First-principles data

Crystal, Symmetry, System, observed, Theory, Result
ordered Ge0.75Si0.25, "C2/m, #12", "under uniaxial strain of +1.5% in the [100] direction, other dimensions fixed", -, HSE06@PBE, theoretical Eg^dir 1.079 eV
Ga3B5N7P, P3m1, -, -, r²SCAN, theoretical Eg^dir 1.257 eV
C5H5Cl3Ti, "P21/m, #11", at a pressure of 1.5 GPa, -, DFT-LDA, theoretical Eg^dir 2.430 eV
AgGaTe2, "P-4m2, #115", -, AgGaTe2 (I-42d): band gap 1.15 eV, HSE, theoretical Eg^dir 0.532 eV
delafossite YCuO2, "R-3m, #166", (10-10)-plane biaxial strain: -2.4%, -, HSE, theoretical Eg^dir 3.989 eV; strain-induced change in total energy 16.02 meV atom⁻¹; average in-plane stress (tensile positive) -6.906 GPa
Sr3PbO4, "Pm-3m, #221", -, -, HSE, theoretical Eg^dir 2.171 eV; mh* (harmonic average over directions) 0.178 m0
alpha-CF4, -, -, -, DD-r²SCANH, theoretical Eg^dir 17.32 eV
CdGa2SiO6, "R3, #146", -, -, GGA-PBEsol, theoretical Eg^dir 2.219 eV